First-principles data

## Ba<sub>2</sub>TiPbO<sub>6</sub> in Fm-3m
rSCAN results
calculated band gap: 1.92 eV

## Ca<sub>4</sub>SSe<sub>3</sub> in P4/mmm
DFT (LDA) results
calculated band gap: 1.88 eV

## CoPS in P213
DFT-HSE06 results
calculated band gap: 2.05 eV
experiment: CoPS (pyrite-type derivative, tetragonal): band gap 0.4 eV (298 K)

## CsAuZnTe<sub>2</sub> in Cmme
GW (G₀W₀@PBE) results
calculated band gap: 2.25 eV

## CrAlGa<sub>3</sub> in R-3m
DFT-HSE06 results
calculated band gap: 0.00 eV

## Zn2TiSnO6 in R3, on the lattice of Zn2HfSnO6
DD-r2SCANH+SOC results
calculated band gap: 4.92 eV

## Mg<sub>2</sub>ZnO<sub>3</sub> in I4/mmm
PBE0 results
calculated band gap: 4.99 eV

## BaCO3 in Ama2, on the lattice of SrCO3
DFT-HSE06 results
remark: doubtful: a control may not isolate what it is meant to, or may not be quite as described
calculated band gap: 6.04 eV

## Ti<sub>4</sub>N<sub>2</sub>AsSb in P-6m2
DFT-HSE06 results
calculated band gap: 0.00 eV

## FeAuF<sub>6</sub> in R-3, +1.6% biaxial strain in the (10-10) plane, other dimensions held
DFT-HSE06 results
calculated band gap: 2.51 eV

## K<sub>2</sub>GeBr<sub>4</sub> in C2/m, +1% biaxial strain in the (001) plane
BEEF-vdW results
calculated band gap: 2.44 eV

## SrAg<sub>2</sub>SiS<sub>4</sub> in I222
r2SCAN0 results
calculated band gap: 2.69 eV
experiment: SrAg2SiS4 (tetragonal Ag2BaGeS4 type, I-42m): band gap 2.08 eV (powder, diffuse reflectance)

## In4Ge2TeS in I-4
HISS+SOC results
calculated band gap: 0.66 eV

## Sr<sub>2</sub>LaNi in P4mm, on the lattice of Ca2LaNi
r2SCAN+rVV10 results
calculated band gap: 0.00 eV

## Li<sub>2</sub>GaScO<sub>4</sub> in I-4, on the lattice of Li2GaAlO4
HSEsol results
calculated band gap: 6.33 eV

## Ga<sub>3</sub>PSb<sub>2</sub> in I-4m2
WC results
calculated band gap: 0.00 eV